DFT results

montroydite (HgO) [No. 62] by rVV10 => mean atomic volume 17.1 Å³ per atom [experiment: volume 16.07 Å³/atom (diffraction)]
SrNiH₆ (strontium nickel hydride) [No. 166] by AM05 => static k value 14.8